First-principles data

## cerium thorium oxide (CeThO$_4$) (P4/mmm)
hybrid DFT (HSE06) results
computed smallest direct band-gap energy E$_g$,dir: 3.37 eV

## SrAg$_2$GeS$_4$ (I222)
hybrid DFT (HSE06) results
computed smallest direct band-gap energy E$_g$,dir: 1.61 eV

## lead platinum iodide (PbPtI$_6$) (P312)
hybrid DFT (HSE06) results
computed smallest direct band-gap energy E$_g$,dir: 1.48 eV

## ReAlSi (Ibam)
DFT (r2SCAN) results
computed smallest direct band-gap energy E$_g$,dir: 0.68 eV

## thallium lanthanum telluride (TlLaTe$_2$) (R$\bar{3}$m)
hybrid DFT (HSE06) results
computed smallest direct band-gap energy E$_g$,dir: 2.18 eV

## high-temperature tetragonal niobium oxyphosphate
DFT (r2SCAN) results
computed smallest direct band-gap energy E$_g$,dir: 4.01 eV

## GeSi (P63mc)
hybrid DFT (HSE06) results
computed smallest direct band-gap energy E$_g$,dir: 1.29 eV
density: 3.91 g/cm³
E$_{hull}$ (compound itself excluded from the hull): 24 meV per atom

## cubic cesium lithium molybdate
r²SCAN+rVV10 results
computed smallest direct band-gap energy E$_g$,dir: 5.02 eV
lab value: optical gap 4.2 eV (single crystal, optical absorption edge)

## HgPdCl6 (P-31c)
hybrid DFT (HSE06) results
computed smallest direct band-gap energy E$_g$,dir: 1.88 eV

## K2Li2ZrTe4 (C2/m)
hybrid DFT (HSE06) results
computed smallest direct band-gap energy E$_g$,dir: 0.90 eV

## sodium indium chloride (Na$_3$InCl$_4$) (R3m)
DFT (r2SCAN) results
computed smallest direct band-gap energy E$_g$,dir: 2.14 eV

## CuI (P4/nmm)
hybrid DFT (HSE06) results
computed smallest direct band-gap energy E$_g$,dir: 2.91 eV
lab value: CuI (F-43m): band gap 2.95 eV

## rubidium thallium lead fluoride (Rb$_2$TlPb$_3$F$_9$) (P31m)
hybrid DFT (HSE06) results
computed smallest direct band-gap energy E$_g$,dir: 5.47 eV
computed E$_g$^SOC: 4.93 eV

## cesium lead fluoride (CsPbF$_3$) (R3c)
hybrid DFT (HSE06) results
computed smallest direct band-gap energy E$_g$,dir: 4.82 eV

## Zr$_3$GeO$_8$ (I$\bar{4}$2m)
DFT (r2SCAN) results
computed smallest direct band-gap energy E$_g$,dir: 4.77 eV

## BaBiO$_2$I (Cmcm)
r²SCAN+rVV10 results
computed smallest direct band-gap energy E$_g$,dir: 3.64 eV